DFT results

(001)-oriented orthorhombic PtPdZn₂ surface (space group Cmcm), t_film = 8.1 Å by PBEsol → γ_surf 1.74 J/m^2
(10-10)-oriented hexagonal ZrN surface (space group P6₃/mmc), t_film = 5.5 Å by LDA → nearest-neighbor distance averaged over all atoms 2.176 Å, slab thickness d between the centres of the outermost atoms 4.030 Å, min. internuclear distance 2.158 Å
(100)-oriented tetragonal ZrO₂ surface, t_film = 5.4 Å by revPBE → calculated smallest direct gap 2.601 eV [measured: ZrO2 (tetragonal, P42/nmc): smallest direct gap 5.87 eV (film, nanostructure, 5 nm layers in Al2O3 nanolaminate, Al2O3 absorption subtracted, optical transmission and reflection)]
monoclinic Sc₃In₂N₅ (space group C2/m) by PET-MAD-S 1.6 (machine-learned potential) → formation energy from the elements -1.30 eV per atom
Ti2GeO6 (space group C222) by PBE → mass per unit volume 2.536 g/cm^3, nearest-neighbor distance averaged over all atoms 1.784 Å, lattice parameter a 5.703 Å, b lattice parameter 9.759 Å, lattice parameter c 6.221 Å, average nearest-neighbor distance around Ti (CN = 4) 1.818 Å
Pd2Se3S (space group Pc) by rev-vdW-DF2 → formation energy from the elements -0.28 eV per atom
tetragonal MgHg₂ (space group I4/mmm), neutral V_Hg, 27-atom supercell, Hg-rich conditions by PBE → formation energy E_f 0.26 eV
monoclinic GeSn₃Si₂N₈ (space group Pm) by MACE-MPA-0 (machine-learned potential) → mean atomic volume 14.1 Å^3/atom
cubic SrTiO3 (space group Pm-3m), N substituting for O, 1 in 24 by PBE → total spin moment per cell 1 Bohr magnetons, highest spin magnetic moment among all atomic sites 0.468 Bohr magnetons
(10-10)-oriented hexagonal Re₂N surface (space group P6₃/mmc), t_film = 4.9 Å by PBEsol → nearest-neighbor distance averaged over all atoms 2.082 Å, slab thickness d between the centres of the outermost atoms 4.348 Å, min. internuclear distance 2.079 Å
cubic AlIn₃N₄ (space group P-43m) by PET-OMat-S (machine-learned potential) → mean atomic volume 14.5 Å^3/atom
(100)-oriented orthorhombic Cs₂CuNbSe₄ surface (space group Fddd), t_film = 5.7 Å by PBEsol → E_vac − E_CBM 3.66 eV
cubic ZrW₂ (space group Fd-3m), neutral V_Zr, 24-atom supercell, W-rich conditions by r2SCAN → formation energy E_f 6.27 eV
trigonal Al₃PAs₂ (space group P3m1) by SevenNet-l3i5 (machine-learned potential) → mean atomic volume 22.5 Å^3/atom
NbMoS2Se2 (space group P-6m2), neutral Mo-on-Se antisite, 24-atom cell by rev-vdW-DF2 → mean radial displacement of the defect's first coordination shell (positive outward) -0.191 Å, maximum atomic displacement in the host lattice 0.233 Å
cubic MgCo₂S₄ (space group Fd-3m), I_S, 1 out of 16 by LDA (remark: doubtful) → total spin moment per cell 0.000 Bohr magnetons, highest spin magnetic moment among all atomic sites 0.000 Bohr magnetons
(100)-oriented orthorhombic GaAlN₂ surface (space group Pmn2₁), t_film = 7.9 Å by LDA → E_vac − E_VBM 6.01 eV
AlInGa2P4 (space group I-42m), neutral Ga-on-In antisite, 32-atom cell by PBEsol → mean radial displacement of the defect's first coordination shell (positive outward) -0.130 Å, maximum atomic displacement in the host lattice 0.132 Å
full-Heusler CrCo₂Al by PBEsol → lattice parameter a 5.650 Å, mass per unit volume 7.250 g/cm^3, nearest-neighbor distance averaged over all atoms 2.446 Å, min. internuclear distance 2.446 Å [measured: a = 5.73 Å (L21 full Heusler)]
trigonal Cd₆Te₅S (space group P31m) by PBEsol → me* 0.06 m_0
(111)-oriented Cu surface, t_film = 10.3 Å by SevenNet-l3i5 (machine-learned potential) → γ_surf 1.39 J/m^2 [measured: Cu (Fm-3m): mean surface energy 1.725 J/m² (crystal-vapor)]
rock-salt InSe (space group Fm-3m) by PBE → mean atomic volume 25.8 Å^3/atom
Sn₃SiS₈, neutral Si_Sn (site 1 of 2) in a sheet, periodic cell with 24 atoms by PBEsol → calculated max. energy gap near EF 1.161 eV, calculated gap between the highest occupied and lowest unoccupied levels 1.161 eV
(11-20)-oriented rhombohedral Pb₄SnTe₅ surface (space group R-3m), t_film = 4.5 Å by r2SCAN → γ_surf 0.21 J/m^2